| Crystal | Space group | System | Method | Volume [Å³/atom] | experimental value |
|---|---|---|---|---|---|
| wurtzite InAs | P6₃mc, #186 | - | r2SCAN+rVV10 | 28 | InAs (F-43m): volume 27.79 Å³/atom (diffraction) |
| B2 MnNi | Pm3̄m, #221 | -4.5% [111] uniaxial strain | MEAM (force field) | 11 | unstrained MnNi (Pm-3m): volume 13.23 Å³/atom (diffraction) |